Simulation summary

cupric oxide (space group P4_2/mmc), (001) biaxial strain, ε = -2.25% by MACE-MPA-0 (machine-learned potential) => volume 11 Å³/atom [expt.: unstrained CuO (C2/c): volume = 10.13 Å³/atom (diffraction)]
lithium sulfide (space group Fm-3m), P = 4 GPa by LDA+SOC => volume 13 Å³/atom [expt.: Li2S (Fm-3m) at ambient pressure: volume = 15.62 Å³/atom (diffraction)]
SnSi3O8 (space group C2), (001) biaxial strain, ε = +1% by PET-OMat-S (machine-learned potential) => volume 17 Å³/atom
MgGeO3 (space group C2/m), +2% biaxial strain in the (001) plane by MACE-MPA-0 (machine-learned potential) => volume 12 Å³/atom [expt.: unstrained MgGeO3 (C2/c): volume = 10.88 Å³/atom (293 K, diffraction)]
CdHg2Se3 (space group Cm) by PET-OMAD-S (machine-learned potential) => volume 29 Å³/atom
SnSSe (space group P2_1/m), (100) biaxial strain, ε = +1.6% by MACE-MPA-0+D3(BJ) (machine-learned potential) => volume 24 Å³/atom
Ca2AlTaO6 (space group P4/mmm) by r2SCAN+D3(BJ) => volume 11 Å³/atom
GaAl3N4 (space group P-4m2), P = 20 GPa by DFT-r2SCAN => volume 10 Å³/atom
rock-salt lithium chloride, uniaxial strain ε = +1% along [111] by DFT-PBE => volume 17 Å³/atom [expt.: unstrained LiCl (Fm-3m): volume = 17.00 Å³/atom (diffraction)]
hcp copper by DFT (LDA) => volume 11 Å³/atom [expt.: Cu (Fm-3m): volume = 11.58 Å³/atom (diffraction)]
ringwoodite (magnesium orthosilicate), (001) biaxial strain, ε = -1% by PET-OMat-S (machine-learned potential) => volume 10 Å³/atom [expt.: unstrained Mg2SiO4 (Fd-3m): volume = 9.36 Å³/atom (diffraction)]
PbSnSeTe (space group P4/mmm) by DFT-PBEsol => volume 30 Å³/atom